[PBEsol] hexagonal ordered Hg0.5Zn0.5S [P6_3mc], +1.6% uniaxial deformation along [11-20]: lowest optical phonon frequency at Γ (imaginary shown as negative) = 24.69 cm-1
[r2SCAN] fcc Ir: N(E) within ~0.2 eV of E_F = 0.882 states/eV per atom, mean Fermi speed = 8.151 10⁵ m/s, G_Hill = 235.7 GPa, Young's modulus (Voigt–Reuss–Hill average) = 585.9 GPa, elastic stiffness c11 = 637.4 GPa, elastic stiffness c12 = 251.6 GPa; vs measured: shear modulus 214 GPa, Young's modulus 530 GPa (fcc, 298 K, annealed), C11 580 GPa (single crystal, 300 K), C12 242 GPa (single crystal, 300 K)